DFT results

With DFT-PBE, we obtain for Ba2Cd2BiAsF2 (P4mm) (-1% biaxial strain in the (001) plane) a volume of 25.6 Å³ per atom.

Calculations on ordered In0.5Ga0.5S (P-6m2) with HSE06@PBE yield a calculated band gap of 1.81 eV.

Calculations on the zirconium manganese silicide ZrMnSi2 (Pmn21) with PET-OMat-S (machine-learned potential) yield an energy of formation of -0.57 eV per atom.

Calculations on the magnesium zinc sulfide MgZn5S6 (Cm) with DFT-PBE yield a hole mass (harmonic mean over directions) of 0.501 m_e.

With DFT-PBE, we obtain for the lanthanum iron cobalt silicide La2FeCoSi2 (P-4m2) (-1.5% biaxial strain in the (001) plane) (remark: doubtful: the average over energy may be far from the value at the Fermi level itself, and can even change the other way) a density of states within about 0.2 eV of the Fermi level of 0.495 states/eV per atom.

Calculations on the copper aluminum chloride CuAlCl4 (P-42c) with DFT-PBEsol yield a static permittivity of 4.6.

Calculations on AsI3 (R-3) (+1.6% uniaxial strain along [1-100]) with PBEsol+D3(BJ) yield a mean electron mass of 0.75 electron masses.

With r2SCAN+D3(BJ), we obtain for Nb2Mo2S5Se3 (P3m1) (+1.6% biaxial strain in the (0001) plane) a lattice constant a of 3.344 Å, a lattice constant c of 24.88 Å, a density of 5.340 g/cm³, a mean distance to the nearest neighbour of 2.491 Å, a shortest distance from S to its first shell of neighbours of 2.445 Å and a longest distance from S to its first shell of neighbours of 2.455 Å.

With DFT-PBE, we obtain for α-CsPbBr3 a hole mass (harmonic mean over directions) of 0.176 m_e. When CsPbBr3 (Pnma) is measured, the hole mass is 0.26 m_e (angle-resolved photoelectron spectroscopy).

With PBEsol+D3(BJ), we obtain for AlBN2 (P-6m2) a volume of 11.6 Å³ per atom.

Calculations on TiTa2Si6 (C222) (-2% uniaxial strain along [010]) with DFT-PBE yield a density of states within about 0.2 eV of the Fermi level of 0.237 states/eV per atom, an energy relative to the unstrained cell of 6.572 meV/atom and a uniaxial stress, positive in tension of -7.343 GPa.

Calculations on NiAs-type CrSb (P63/mmc) (started as Pnma) with AM05 yield a net moment of 1.41 μB per atom.

With rSCAN, we obtain for the vanadium molybdenum nitride VMoN2 (P-3m1) (+1% uniaxial strain along [0001]) a density of states within about 0.2 eV of the Fermi level of 0.484 states/eV per atom and a mean Fermi velocity of 4.918 10⁵ m/s.

Calculations on CaZnO2 (P3m1) (+2% biaxial strain in the (0001) plane) with DFT-PBEsol yield an energy relative to the unstrained cell of 7.381 meV/atom and a mean in-plane stress, positive in tension of 5.238 GPa.

With rev-vdW-DF2, we obtain for α-SnO (P4/nmm) (-2.25% biaxial strain in the (001) plane) a calculated band gap of 0.00 eV. Experiment gives unstrained SnO (P4/nmm) a band gap of 0.7 eV.

With PET-OMAD-S (machine-learned potential), we obtain for the scandium yttrium nitride Sc7YN8 (Cmmm) a lowest optical phonon at the zone centre (negative if imaginary) of 163.3 cm⁻¹.

Calculations on VBrCl (Cm) (+1% uniaxial strain along [100]) with PBE+D3(BJ) yield a largest spin moment on one atom of 2.336 μB, an energy relative to the unstrained cell of 0.357 meV/atom and a uniaxial stress, positive in tension of 0.511 GPa.

Calculations on TiPBr (P3m1) (-0.5% biaxial strain in the (0001) plane) with PBE+D3(BJ) (remark: doubtful) yield a static permittivity of 28.6.

With DFT-PBE, we obtain for IrCoCu2Al4 (Cmm2) (+1.5% uniaxial strain along [010]) a lattice constant a of 5.053 Å, a lattice constant b of 8.156 Å, a lattice constant c of 5.137 Å, a density of 7.627 g/cm³, a mean distance to the nearest neighbour of 2.534 Å and a shortest distance from Co to its first shell of neighbours of 2.547 Å.

Calculations on IrPdNi2Si4 (Pm) (+2% biaxial strain in the (010) plane, other dimensions held) with DFT-PBEsol yield a mean distance to the nearest neighbour of 2.357 Å, a shortest distance from Ni to its first shell of neighbours of 2.296 Å and a longest distance from Ni to its first shell of neighbours of 2.885 Å.

With DFT (LDA), we obtain for TiWO5 (Pm) (at 5 GPa) a calculated smallest direct gap of 1.493 eV.

Calculations on the Pr-Pt-Sn compound PrPtSn (P-62m) with PET-OMat-S (machine-learned potential) yield a volume of 23.7 Å³ per atom.

With DFT-PBE, we obtain for Tl2BiSbS4 (C2/m) (+4.5% shear strain between [100] and [010]) (remark: doubtful: so small a gap may close between the k-points) a calculated band gap of 0.06 eV.

Calculations on rutile SnO2 (P42/mnm) with GW (G₀W₀@LDA) yield a calculated smallest direct gap of 2.268 eV. Measurements on SnO2 (P42/mnm) find a band gap of 3.6 eV (n-type).

Calculations on K2Li8TaNbO10 (P1) with DFT (LDA) yield a lattice constant a of 5.697 Å, a lattice constant b of 5.791 Å, a lattice constant c of 8.010 Å, a density of 4.168 g/cm³, a mean distance to the nearest neighbour of 1.953 Å and a shortest distance from Ta to its first shell of neighbours of 1.876 Å.

With GFN1-xTB (tight binding), we obtain for ordered GaP0.25As0.75 (Amm2) (+1.5% biaxial strain in the (001) plane) (remark: without LO-TO splitting) a top optical phonon of 285 cm⁻¹.

With optB88-vdW, we obtain for the lead titanium tin oxide Pb2TiSnO6 (P4/mmm) (on the lattice of Ba2TiSnO6) a hole mass (harmonic mean over directions) of 1.473 m_e.

With DFT-PBEsol, we obtain for Ga3AlO6 (R32) a mean electron mass of 0.27 electron masses.

Calculations on the gallium aluminum oxide GaAlO3 (R32) with DFT-PBE yield a lattice constant a of 4.941 Å, a lattice constant c of 13.37 Å, a density of 5.101 g/cm³, a mean distance to the nearest neighbour of 1.914 Å, a shortest distance from Ga to its first shell of neighbours of 1.941 Å and a longest distance from Ga to its first shell of neighbours of 2.104 Å.

Calculations on the barium aluminum niobium oxide Ba2AlNbO6 (P4/mmm) with DFT-r2SCAN (remark: doubtful: it includes the strain energy of another functional's geometry) yield an energy of formation of -3.18 eV per atom.

With DFT-PBEsol, we obtain for Ba8Sb4OH2 (I4/mmm) a lattice constant a of 5.176 Å, a lattice constant c of 37.49 Å, a density of 5.303 g/cm³, a mean distance to the nearest neighbour of 2.915 Å, a shortest distance from Sb to its first shell of neighbours of 3.401 Å and a longest distance from Sb to its first shell of neighbours of 4.100 Å. In experiments on Ba8Sb4OH2 (I4/mmm), a = 5.153, c = 37.917 Å (X-ray diffraction).

With DFT-r2SCAN, we obtain for the cesium strontium manganese fluoride Cs2SrMn2F8 (R-3m) a largest spin moment on one atom of 4.540 μB.